DFT results

| compound | symmetry | case | method | elastic-constant Debye temperature TD [K] | experiment |
|---|---|---|---|---|---|
| Ti2ZnAl | I4/mmm | - | HSE06 | 419.5 | - |
| GeSSe | I212121 | - | PBEsol | 199.2 | - |
| GaKSiS4 | I-4 | - | PBEsol | 266.6 | - |
| In2SiGeO7 | Imma | - | MACE-MPA-0 (machine-learned potential) | 538.2 | - |
| TlMgRhI6 | P312 | - | PBEsol | 116.5 | - |
| Si2GeGa | Cm | - | HSE06 | 391.7 | - |
| Y2RuNiZn | Imm2 | - | PBEsol | 287.8 | - |
| ScNbO4 (scandium orthoniobate) | C2/c | - | PBEsol | 495.8 | - |
| AlGa2In2As5 | I-4m2 | - | PBEsol | 293.0 | - |
| Sc3RhS6 | R-3 | - | vdW-DF2 | 412.5 | - |
| Pb2CuP3 | Imm2 | - | PBEsol | 228.6 | - |
| BaPtTeO6 | P312 | - | PBEsol | 325.9 | - |
| BaCa2Bi2 | P-3m1 | - | r²SCAN | 175.2 | - |
| InSc6N7 | R-3 | - | PBEsol | 794.3 | - |
| TaTi2ZrN4 | P2/m | - | PBEsol | 695.1 | - |
| ordered Mg0.2Zn0.8O | I-4 | - | PBEsol | 413.1 | - |
| PbCoFeMo | F-43m | - | PBEsol | 275.2 | - |
| ZnMgLi2As2 | P-4m2 | - | HSE06 | 413.1 | - |
| BeCs4P2 | R-3m | - | PBEsol | 138.3 | - |
| SrMg5N2Sb2 | I4/mmm | - | PBEsol | 449.1 | - |
| Sc2S3 (discandium trisulfide) | Immm | - | PBEsol | 434.2 | - |
| Na2Sb2STe2Se | P1 | - | PBEsol | 169.4 | - |
| NbTaHf | P3m1 | - | PBEsol | 239.6 | NbTaHf (alloy, Im-3m): Debye temperature 189 K (calorimetric, relaxation calorimetry) |
| VMoP2 | Pmc21 | 2 + 2 superlattice | PBEsol | 639.8 | - |
| AlGaInP3 | Cm | - | GFN1-xTB (tight binding) | 355.0 | - |
| Ga2Al2As3Bi | Fmm2 | - | PBEsol | 293.6 | - |
| LaY2AlN | P4/mmm | - | PET-OMAD-S (machine-learned potential) | 356.1 | - |
| AlNbO4 | P2/c | - | PBEsol | 657.1 | - |
| Au2GeTe3 | Imm2 | - | PBEsol | 154.5 | - |
| Cu3Ba2O5 | Cmmm | - | r²SCAN | 378.7 | - |
| Al2BiLaO6 | R3 | - | PBEsol | 556.0 | - |
| Al4In2Ag3Li3Se12 | I-4 | - | MACE-MPA-0 (machine-learned potential) | 216.0 | - |